DFT results

* boron nitride (BN) [P-6m2, no. 187], ε_[1-100] = +2%, uniaxial: rev-vdW-DF2 V/N 9.0 Å3/atom; vs experiment: unstrained BN (F-43m): volume 5.91 Å³/atom (diffraction)
* Mg2GeO4 [Imma]: rigid-ion Morse (force field) shear modulus (VRH average) 79.15 GPa, Young's modulus (Voigt–Reuss–Hill average) 202.2 GPa, Poisson's ratio (Hill) 0.277, aggregate compressional wave velocity V<sub>P</sub> 7.854 km s⁻¹, polycrystalline transverse sound velocity 4.359 km s⁻¹, θ<sub>D</sub> from the mean sound velocity 659.1 K; vs experiment: Mg2GeO4 (Pnma): transverse speed of sound 4.22 km/s (polycrystal, 98.3% dense, 293 K, ultrasonic); Mg2GeO4 (olivine structure, Pnma): longitudinal speed of sound 7.4 km/s (polycrystal, bulk density 3.97 g/cm3); Mg2GeO4 (spinel, Fd-3m): shear modulus 110 GPa (single crystal, 298 K)
* PdSrAs [P-6m2, no. 187]: GGA-PBEsol bulk modulus B<sub>0</sub> 72 GPa
* FeGeAl [I4mm, no. 107]: r2SCAN+SOC magnetic moment 0.33 μB per atom